{"formula": "Cu3BiS3", "sg": "R-3", "xc": "DFT-PBEsol", "cell volume per atom [Å^3/atom]": 18, "lab value": "Cu3BiS3 (P212121): volume = 19.26 Å³/atom (diffraction)"}
{"formula": "SnHfO4", "sg": "P-4m2", "xc": "DFT (LDA)", "cell volume per atom [Å^3/atom]": 11}
{"formula": "rock-salt SrO", "sg": "Fm-3m", "xc": "PET-MAD-S 1.6+D3(BJ) (machine-learned potential)", "cell volume per atom [Å^3/atom]": 17, "lab value": "volume = 17.18 Å³/atom (diffraction)"}
{"formula": "TlSe-type InTlTe2", "xc": "DFT-PBEsol", "cell volume per atom [Å^3/atom]": 31, "lab value": "volume = 32.28 Å³/atom (diffraction)"}
{"formula": "PtVHf2Si4", "sg": "Pm", "xc": "DFT-r2SCAN", "cell volume per atom [Å^3/atom]": 16}
{"formula": "YScO3", "sg": "R-3", "xc": "SevenNet-0 (machine-learned potential)", "cell volume per atom [Å^3/atom]": 13}
{"formula": "HgCd3Mg2Te6", "sg": "Cm", "xc": "MACE-MPA-0 (machine-learned potential)", "cell volume per atom [Å^3/atom]": 36}
{"formula": "Ni3Fe3Si2", "sg": "Pmmm", "case": "(100) plane strained biaxially by -1%", "xc": "MACE-MPA-0 (machine-learned potential)", "cell volume per atom [Å^3/atom]": 11}
{"formula": "SnIn3Cu2Au2", "sg": "Pmm2", "case": "(010) plane strained biaxially by -2%", "xc": "DFT-r2SCAN", "cell volume per atom [Å^3/atom]": 19}
{"formula": "ordered Sc0.5Al0.5N", "sg": "C2/m", "xc": "MACE-MPA-0+D3(BJ) (machine-learned potential)", "cell volume per atom [Å^3/atom]": 10}
{"formula": "Pd2ThGe2", "sg": "I4/mmm", "xc": "DFT-PBEsol", "cell volume per atom [Å^3/atom]": 18}
{"formula": "Hf2Ta3C5", "sg": "R-3m", "case": "at 4.5 GPa", "xc": "PET-MAD-S 1.6 (machine-learned potential)", "cell volume per atom [Å^3/atom]": 11}
{"formula": "ordered CdS0.5Te0.5", "sg": "P3m1", "case": "(0001) plane strained biaxially by +1%", "xc": "PET-OMat-S (machine-learned potential)", "cell volume per atom [Å^3/atom]": 31}
{"formula": "ZrNbCN", "sg": "P4/mmm", "xc": "DFT-r2SCAN", "cell volume per atom [Å^3/atom]": 12}
{"formula": "TiWSi2", "sg": "Pmm2", "case": "(001) plane strained biaxially by -1%", "xc": "DFT-PBEsol", "cell volume per atom [Å^3/atom]": 14}
{"formula": "RbKS3", "sg": "Cmc21", "case": "-1.5% uniaxial strain along [001]", "xc": "DFT-PBEsol", "cell volume per atom [Å^3/atom]": 27}